Simulation summary

r2SCAN+U run on La3Cr4AmO12 (space group Pm, monoclinic) finished: volume = 11.7 Å³ per atom
r2SCAN+rVV10 run on AgIn4AlSe8 (space group P-42m, tetragonal) finished: volume = 27.7 Å³ per atom
r2SCAN run on YBi7Ti6O24 (space group P1, triclinic) finished: volume = 12.8 Å³ per atom
r2SCAN run on Sr2MgNi2 (space group Immm, orthorhombic) finished: volume = 24.1 Å³ per atom
r2SCAN run on Na3Y3NpS8 (space group R-3m, rhombohedral) finished: volume = 24.4 Å³ per atom
r2SCAN run on MnNiPt6 (space group P4/mmm) finished: volume = 14.6 Å³ per atom
r2SCAN+U run on NiSeO2 (space group P1, triclinic) finished: volume = 14.4 Å³ per atom
r2SCAN run on Ba6IrGa (space group Pm, monoclinic) finished: volume = 49.4 Å³ per atom
r2SCAN run on Nb12WAl3 (space group Pmmm, orthorhombic) finished: volume = 17.5 Å³ per atom
r2SCAN run on Pt2NiAl (space group I4/mmm, tetragonal) finished: volume = 13.6 Å³ per atom
r2SCAN run on Co4CuAl5 (space group P4/mmm, tetragonal) finished: volume = 11.7 Å³ per atom
r2SCAN run on Sr3AgIn3 (space group C2/m, monoclinic) finished: volume = 32.2 Å³ per atom
r2SCAN run on La2Mg4AgAu (space group Amm2, orthorhombic) finished: volume = 25.0 Å³ per atom
r2SCAN run on CaCoIrB2 (space group I-4m2, tetragonal) finished: volume = 13.8 Å³ per atom
r2SCAN run on LaGe (space group Pnma) finished: volume = 27.0 Å³ per atom; vs measured: LaGe (Cmcm): volume = 26.46 Å³/atom (diffraction)
r2SCAN run on Li4EuN2 (space group I41/amd, tetragonal) finished: volume = 13.2 Å³ per atom
r2SCAN+rVV10 run on BaGeTe3 (space group C2/m) finished: volume = 36.1 Å³ per atom
r2SCAN run on Sc3AlO6 (space group Cmc21) finished: volume = 10.9 Å³ per atom
r2SCAN+rVV10 run on C4H12Cl4FeN (space group Pma2, orthorhombic) finished: volume = 12.4 Å³ per atom; vs measured: volume = 13.50 Å³/atom (295 K, diffraction)
r2SCAN run on La3IrPt2Ga3 (space group P-62m, hexagonal) finished: volume = 21.5 Å³ per atom
r2SCAN run on CaAsP (space group Pm, monoclinic) finished: volume = 21.8 Å³ per atom
r2SCAN run on Y3AuZn3 (space group Imm2, orthorhombic) finished: volume = 22.4 Å³ per atom
r2SCAN run on Ba3Al2Ge4 (space group C2/m) finished: volume = 29.4 Å³ per atom
r2SCAN run on Ca2IrInN (space group P4/mmm, tetragonal) finished: volume = 19.9 Å³ per atom
r2SCAN+rVV10 run on C10H12N2O4Zn (space group P2/c, monoclinic) finished: volume = 8.7 Å³ per atom
r2SCAN+rVV10 run on Rb2NdTbS4 (space group P2/m, monoclinic) finished: volume = 28.1 Å³ per atom
r2SCAN run on Sr3Au8Al3 (space group C2/m, monoclinic) finished: volume = 21.7 Å³ per atom
r2SCAN run on Y2ScAs3 (space group I4/mmm, tetragonal) finished: volume = 23.4 Å³ per atom
r2SCAN+rVV10 run on Cs2EuCl5 (space group Pnma, orthorhombic) finished: volume = 33.6 Å³ per atom
r2SCAN+U+rVV10 run on Ti2VCl6 (space group C2/m, monoclinic) finished: volume = 22.5 Å³ per atom
r2SCAN+rVV10 run on C6H24B2CrN2 (space group C2/c, monoclinic) finished: volume = 7.9 Å³ per atom; vs measured: volume = 8.41 Å³/atom (diffraction)
r2SCAN run on BaZn2Ga2 (space group I4/mmm, tetragonal) finished: volume = 22.0 Å³ per atom